Calculated properties

[RPBE] RuNi3Sn4 (#146): DOS within ~0.2 eV of E_F = 0.525 states/eV per atom
[DFT-r2SCAN] Zr2Sn2Te3Se5, sheet (remark: doubtful): electron work function = 5.74 eV
[DFT-PBEsol] rhombohedral GeTe, external pressure of 3 GPa: lowest ω_opt(Γ) (< 0 if imaginary) = 69.26 cm^-1
[DFT-PBEsol] cubic perovskite BaMoO3 (#221): volume per atom = 12.9 Å³/atom
[optB88-vdW] ordered W0.5Mo0.5Te2 (#187), (0001) biaxial strain, ε_∥ = +3%, ε_⊥ = 0: strain energy E_s = 21.53 meV/atom, mean biaxial stress (tension positive) = 3.953 GPa
[PBE+D3(BJ)] Bi2SbTe3 (#156): volume per atom = 32.7 Å³/atom
[revPBE+D3(BJ)] CdCl2 (#137): volume per atom = 25.1 Å³/atom; vs experimental value: CdCl2 (R-3m): volume = 24.94 Å³/atom (diffraction)
[SCAN] LaScB2O6 (#148), -0.75% uniaxial deformation along [11-20]: volume per atom = 11.7 Å³/atom
[vdW-DF-cx] 1T-PtSe2 (P-3m1), +2% biaxial strain in the (0001) plane (remark: without LO-TO splitting): maximum zone-center phonon frequency (no LO-TO splitting) = 212 cm^-1
[DFT-PBE] Si5C3Ge2 (#160): DOS within ~0.2 eV of E_F = 0.178 states/eV per atom
[DFT-PBE] Li4CoAuIn2 (#160) (remark: doubtful: it includes the strain energy of another functional's geometry): E_f = -0.21 eV atom⁻¹
[PET-OMAD-S+D3(BJ) (machine-learned potential)] SnO2 (Fd-3m): volume per atom = 28.5 Å³/atom; vs experimental value: SnO2 (P42/mnm): volume = 11.92 Å³/atom (diffraction)
[DFT-PBEsol] MnP-type CoP: DOS within ~0.2 eV of E_F = 0.517 states/eV per atom
[DFT-PBEsol] ordered Mg0.25Cd0.5Zn0.25O (#8): harmonic mean of the directional hole effective masses = 0.341 m0
[DFT-PBE] V8CN (#123), external pressure of 9 GPa: a = 3.902 angstrom, c lattice constant = 7.790 angstrom, mass per unit volume = 6.071 g/cc, ⟨d_NN⟩ = 2.106 angstrom, shortest center-to-vertex distance in the C coordination polyhedron = 1.951 angstrom, longest C bond length in the first coordination shell = 1.963 angstrom
[MACE-MPA-0 (machine-learned potential)] RuCo3Si4 (R3), +2% biaxial strain in the (0001) plane: volume per atom = 11.7 Å³/atom
[DFT-PBEsol] InB2N3 (#36), +1.5% (100) biaxial strain: lowest ω_opt(Γ) (< 0 if imaginary) = 87.16 cm^-1
[DFT (LDA)] ordered Cd0.5Zn0.5S0.5Se0.5 (#156), -1% (0001) biaxial strain: volume per atom = 22.3 Å³/atom
[DFT-r2SCAN] In3AlSb4 (Cm), Cm order with 33% unlike pairs: mass per unit volume = 5.290 g/cc, ⟨d_NN⟩ = 2.763 angstrom, a = 29.92 angstrom, length of lattice vector b = 4.576 angstrom, c lattice constant = 7.901 angstrom, β (conventional cell) = 94.96 degrees
[PBE+U] Eu2SrGe3O9 (#15): E_f = -2.71 eV atom⁻¹
[DFT-PBEsol] wurtzite InAs (P63mc), -0.5% biaxial strain in the (11-20) plane: a = 4.286 angstrom, c lattice constant = 7.027 angstrom, mass per unit volume = 5.610 g/cc, ⟨d_NN⟩ = 2.629 angstrom, shortest center-to-vertex distance in the As coordination polyhedron = 2.629 angstrom, longest As bond length in the first coordination shell = 2.636 angstrom; vs experimental value: unstrained InAs (F-43m): density = 5.66 g/cm³ (300 K); unstrained InAs (wurtzite, P63mc): a = 4.274 Å
[PET-MAD-S 1.6 (machine-learned potential)] YGa2N3 (#164): volume per atom = 11.0 Å³/atom
[DFT-PBEsol] VTiSi (#216): magnetic moment = 1.11 μB/atom
[PBE+D3(BJ)] ordered SnS0.6Se1.4 (#8), (010) biaxial strain, ε_∥ = +2.4%, ε_⊥ = 0 (remark: doubtful): harmonic mean of the directional hole effective masses = 1.038 m0
[rev-vdW-DF2] BiRuO3 (#99): E_f = -1.00 eV atom⁻¹
[DFT-PBEsol] ordered Cd0.5Zn0.5Te (#160), lattice fixed to that of CdCrTe2: calculated band gap = 0.72 eV
[DFT-r2SCAN] ordered Cd0.5Hg0.5S0.5Se0.5 (#25), (001) biaxial strain, ε_∥ = +3.6%, ε_⊥ = 0: ⟨d_NN⟩ = 2.653 angstrom, shortest center-to-vertex distance in the S coordination polyhedron = 2.623 angstrom, longest S bond length in the first coordination shell = 2.655 angstrom
[DFT-r2SCAN] Cd2AsI (#160): E_f = -0.40 eV atom⁻¹
[DFT-PBE] PtPdSe2S2, free-standing 2D crystal, both in-plane lattice constants changed by +0.8% (remark: doubtful: the cell may not be fully relaxed): ionization potential (IP) = 5.47 eV
[GW (G0W0 from PBE)] Al2O3 (#148): calculated band gap = 8.63 eV; vs experimental value: Al2O3 (α, R-3c): band gap = 8.8 eV (300 K)
[DFT-PBEsol] CaMn2Sb2 (#164) (remark: doubtful): DOS within ~0.2 eV of E_F = 0.299 states/eV per atom
[WC] YSc3In2N6 (#8) (remark: doubtful: it includes the strain energy of another functional's geometry): E_f = -1.51 eV atom⁻¹